Calculated properties

At the MACE-MPA-0 (machine-learned potential) level, Co6ZrSiGe5 [P6mm, no. 183] ((0001) in-plane biaxial strain of -3%) shows an energy relative to the unstrained structure of 31.22 meV per atom and an avg. in-plane stress (+ = tension) of -13.71 GPa.

At the PBEsol level, intermetallic TaVIr2 [P4/mmm, no. 123] shows a heat of formation of -0.55 eV/atom.

At the PET-OMat-S (machine-learned potential) level, the titanium palladium nickel silicide TiPdNi2Si8 [Cmmm, no. 65] shows a heat of formation of -0.26 eV/atom.

According to PBE, the tantalum niobium nitride Ta3Nb4N7 [I4mm, no. 107] has a volume of 10.8 Å3/atom.

At the PBE level, ordered ZnS0.5Te0.5 [P-4m2, no. 115] ((110) in-plane biaxial strain of -1.5%) shows a strain along the (110) plane normal of 1.621 %.

According to LDA, ordered InTe0.5S0.5 [Fmmm, no. 69] has a volume of 26.9 Å3/atom.

At the PBEsol level, ordered TaAs1.5P0.5 [Cm, no. 8] ([001] axis strained uniaxially by +1%) shows a lattice parameter a of 9.208 Å, a b-axis lattice constant of 3.325 Å, a c-axis length of 7.774 Å, a ρ of 9.902 g/cm³, an avg. NN distance rNN of 2.567 Å and a minimum first-shell coordination distance d_min of As of 2.412 Å.

According to r²SCAN, the barium tin oxide Ba3Sn2O7 [I4/mmm, no. 139] (remark: doubtful) has a directionally averaged hole effective mass (harmonic mean) of 1.482 mₑ.

At the optB88-vdW level, GeSiC2 [R3m] shows a theoretical lowest direct bandgap of 2.917 eV.

At the optB88-vdW level, C15 ZrZn2 [Fd-3m] (at 5 GPa) (remark: without LO-TO splitting) shows a maximum zone-center phonon frequency (no LO-TO splitting) of 302 cm-1.

According to r²SCAN, Pt8GeSi7 [Pm] (-2.25% biaxial strain in the (010) plane, other dimensions held) has a density of states N(E) averaged over approximately EF ± 0.4 eV of 0.218 states/eV per atom, an energy relative to the unstrained structure of 21.80 meV per atom and an avg. in-plane stress (+ = tension) of -10.41 GPa.

According to PET-OMAD-S (machine-learned potential), the tantalum tungsten oxide TaWO5 [Amm2, no. 38] ((100) in-plane biaxial strain of +3%) has an energy relative to the unstrained structure of 38.20 meV per atom and an avg. in-plane stress (+ = tension) of 13.95 GPa.

According to LDA, ordered Si0.5Sn0.5 [Ama2, no. 40] has a density of states N(E) averaged over approximately EF ± 0.2 eV of 0.059 states/eV per atom.

At the PBEsol level, the calcium aluminum silicide CaAl2Si2 [P-3m1, no. 164] ((0001) in-plane biaxial strain of +3%) shows a density of states N(E) averaged over approximately EF ± 0.2 eV of 0.188 states/eV per atom, an energy relative to the unstrained structure of 17.90 meV per atom and an avg. in-plane stress (+ = tension) of 4.284 GPa.

According to PBE, In6N5P [Cm, no. 8] (remark: doubtful: it includes the strain energy of another functional's geometry) has a heat of formation of 0.13 eV/atom.

According to PBEsol+D3, CuAu-type In0.5Ga0.5P has a theoretical band gap Eg of 0.99 eV. In experiments on In0.5Ga0.5P (phase not stated), the band gap is 1.8 eV.

At the LDA level, NiAs-type NiTe (remark: doubtful) shows a density of states N(E) averaged over approximately EF ± 0.2 eV of 0.577 states/eV per atom.

According to PBE, GeSi3 [R3m] (+2% biaxial strain in the (0001) plane) has a softest optical mode frequency at q = 0 (negative if unstable) of 94.68 cm-1.

At the PBE level, Zn3Ge2 [P4/mbm] (remark: doubtful) shows a density of states N(E) averaged over approximately EF ± 0.2 eV of 0.364 states/eV per atom.

At the PBE level, Mo3NbC3Si [Immm, no. 71] shows a volume of 12.0 Å3/atom.

According to r²SCAN, ordered Sc0.5In0.5N [P-3m1, no. 164] has a volume of 12.0 Å3/atom.

According to LDA, ordered Mg0.2Cd0.8Te [Imm2, no. 44] (remark: doubtful: it includes the strain energy of another functional's geometry) has a heat of formation of -0.44 eV/atom.

At the LDA level, HfTiSe4 [R-3m] (at 6 GPa) shows a density of states N(E) averaged over approximately EF ± 0.2 eV of 0.557 states/eV per atom.

At the PBE level, Y2GeO5 [C2/c] (+0.8% biaxial strain in the (001) plane) shows a volume of 14.7 Å3/atom. As measured, unstrained Y2GeO5 (C2/c) has a volume of 14.09 Å³/atom (300 K, diffraction).